Compound	Space group	Functional	Result	expt.
rhombohedral LaAlO3	R-3c	hybrid DFT (HSE06)	theoretical E_g^dir 5.37 eV	band gap 5.6 eV (single crystal, optical measurement)
GeAsSe	Pnna	hybrid DFT (HSE06)	theoretical E_g^dir 2.38 eV; theoretical E_gap with SO coupling 2.25 eV	-
Y2RbAsTe2	P-3m1, no. 164	hybrid DFT (HSE06)	theoretical E_g^dir 2.04 eV; theoretical E_gap with SO coupling 0.59 eV	-
InMg2PN4	I-42m, no. 121	hybrid DFT (HSE06)	theoretical E_g^dir 3.86 eV; theoretical E_gap with SO coupling 3.01 eV	-